DFT results

[r2SCAN meta-GGA] Hf2NbTi5Si8 (space group Pmm2), -2.4% biaxial strain in the (010) plane: DOS within ~0.4 eV of EF = 0.532 states/eV per atom, energy relative to the unstrained structure = 10.23 meV per atom, mean in-plane stress σ∥ (positive = tensile) = -4.290 GPa
[r²SCAN+D3(BJ)] AuCdSn2 (space group P-6m2), P-6m2 order with 75% unlike pairs: calculated VBM–CBM gap = 0.00 eV
[r2SCAN meta-GGA] cubic Ba2ZrTiO6 (space group Fm-3m), (001) biaxial strain, ε = -1%: calculated smallest direct gap = 2.812 eV
[DFT (PBEsol)] orthorhombic B2AlP3 (space group Imm2): cell volume per atom = 14.2 A^3/atom
[GFN1-xTB (tight binding)] wurtzite GaN (space group P63mc), (0001) biaxial strain, ε = +1%: energy relative to the unstrained structure = 1.736 meV per atom, mean in-plane stress σ∥ (positive = tensile) = 2.107 GPa
[DFT-LDA] SnPbHf2O6 (space group Amm2), +1% biaxial strain in the (010) plane: calculated smallest direct gap = 2.380 eV
[r²SCAN+rVV10] tetragonal ordered MnSe0.25Te0.75 (space group P4mm), (001) biaxial strain, ε = +1%: magnetic moment = 0.00 μB/atom
[DFT (PBEsol)] rhombohedral TiSiC2 (space group R3m), cell parameters taken from ZrSiC2: lowest zone-center optical phonon frequency (negative if imaginary) = 175.9 cm-1
[PBEsol+SOC] cubic HgF2, P = 2.5 GPa: direction-averaged hole mass mh (harmonic mean) = 2.128 m_e
[vdW-DF] Sn2S3Se (space group Imm2), -2.4% uniaxial strain along [100] (remark: doubtful): direction-averaged hole mass mh (harmonic mean) = 0.502 m_e
[DFT (PBE)] K3Sb (space group P63/mmc): calculated smallest direct gap = 0.420 eV; vs lab value: band gap = 1.1 eV (hexagonal, n-type photocathode)
[PBEsol+D3(BJ)] tetragonal Cu2AlInTe4 (space group I-4): direction-averaged hole mass mh (harmonic mean) = 0.143 m_e
[PET-MAD-S 1.6 (machine-learned potential)] HgZrH6 (space group R-3m): cell volume per atom = 8.0 A^3/atom
[PET-OMat-S (machine-learned potential)] monoclinic ZnAl6SiN8 (space group Pm), (010) biaxial strain, ε = +0.75%: cell volume per atom = 10.7 A^3/atom
[DFT (PBE)] rhombohedral RuRh (space group R-3m), (11-20) biaxial strain, ε = -0.75% (remark: doubtful: the average over energy may be far from the value at the Fermi level itself, and can even change the other way): DOS within ~0.2 eV of EF = 1.053 states/eV per atom
[DFT (PBE)] trigonal CaGaSiH (space group P3m1), cell parameters taken from CaGaGeH (remark: doubtful: the gap is so narrow that the bands may be inverted): direction-averaged hole mass mh (harmonic mean) = 0.268 m_e
[PET-MAD-S 1.6 (machine-learned potential)] orthorhombic Ta5VC6 (space group Pmmm): B0 = 254 GPa
[DFT (PBEsol)] trigonal In3NP2 (space group P3m1): formation energy = 0.01 eV per atom
[DFT (PBEsol)] ReO3-type WO3 (remark: doubtful): electron band mass = 0.23 m_e; vs lab value: WO3 (P21/c): electron mass = 0.9 m_e (298 K, approximate value)
[r2SCAN meta-GGA] Re2S2SeTe, freestanding sheet (remark: doubtful: it includes the strain energy of another functional's geometry): formation energy = -0.22 eV per atom
[DFT-LDA] rhombohedral Pb2ZrSnO6 (space group R3m), (0001) biaxial strain, ε = -1.6%: calculated VBM–CBM gap = 2.96 eV
[PET-MAD-S 1.6+D3(BJ) (machine-learned potential)] O3-NaScO2, [0001] axis strained uniaxially by -1.2%: lowest zone-center optical phonon frequency (negative if imaginary) = 190.7 cm-1
[RPBE] hexagonal RuTiSn (space group P63/mmc) (remark: doubtful: it includes the strain energy of another functional's geometry): formation energy = -0.29 eV per atom
[rev-vdW-DF2] orthorhombic PbSnSbF (space group Amm2): cell volume per atom = 26.7 A^3/atom
[r²SCAN+D3(BJ)] rock-salt LaO (space group Fm-3m): DOS within ~0.2 eV of EF = 0.484 states/eV per atom, Fermi-surface average of vF = 7.293 10⁵ m/s
[DFT (PBEsol)] cubic SnIn (space group Fd-3m) (remark: doubtful: the k-mesh, or the interpolation on it, may be too coarse): DOS within ~0.4 eV of EF = 0.467 states/eV per atom, total energy with respect to the C2/m-ordered phase = 0.461 meV per atom
[DFT (PBEsol)] orthorhombic Ti2NF2Cl (space group Pmmm), [010] axis strained uniaxially by -2%: length of lattice vector a = 3.035 Å, length of lattice vector b = 3.817 Å, length of lattice vector c = 6.728 Å, density = 3.903 g/cm3, ⟨dNN⟩ = 2.046 Å, shortest F–neighbor distance in the first coordination shell = 1.928 Å
[DFT-LDA] trigonal W2SSeTe2 (space group P3m1), P = 2 GPa: cell volume per atom = 20.1 A^3/atom
[MACE-MPA-0 (machine-learned potential)] InGaAl6N8 (space group C2/m): cell volume per atom = 9.3 A^3/atom
[r2SCAN meta-GGA] orthorhombic HgCdSeTe (space group Pmm2), (010) biaxial strain, ε = -4.5%: length of lattice vector a = 4.311 Å, length of lattice vector b = 4.726 Å, length of lattice vector c = 6.046 Å, density = 7.005 g/cm3, ⟨dNN⟩ = 2.696 Å, shortest Cd–neighbor distance in the first coordination shell = 2.666 Å
[PET-OMat-S (machine-learned potential)] rhombohedral KBe2BO3F2 (space group R-3c), [0001] axis strained uniaxially by +2.4%: cell volume per atom = 12.7 A^3/atom; vs lab value: unstrained KBe2BO3F2 (R-3c): volume = 11.77 Å³/atom (298 K, diffraction)
[MS2] monoclinic YSc2In3N6 (space group C2/m) (remark: doubtful: it includes the strain energy of another functional's geometry): formation energy = -0.85 eV per atom